{"formula": "α-BiB3O6", "case": "-2.4% [001] uniaxial strain", "xc": "r²SCAN", "V/N [Å3/atom]": 11.1, "measured": "unstrained BiB3O6 (C2): volume = 11.13 Å³/atom (diffraction)"}
{"formula": "SnC", "sg": "R3m", "xc": "MACE-MPA-0 (machine-learned potential)", "V/N [Å3/atom]": 16.2}
{"formula": "Na2H4NiSe2O10", "sg": "P-1", "case": "-1% equibiaxial strain in (100)", "xc": "GGA-PBE", "V/N [Å3/atom]": 11.1}
{"formula": "Mg3ZnS3Se", "sg": "Pmm2", "case": "-2% equibiaxial strain in (001)", "xc": "PET-MAD-S 1.6 (machine-learned potential)", "V/N [Å3/atom]": 22.4}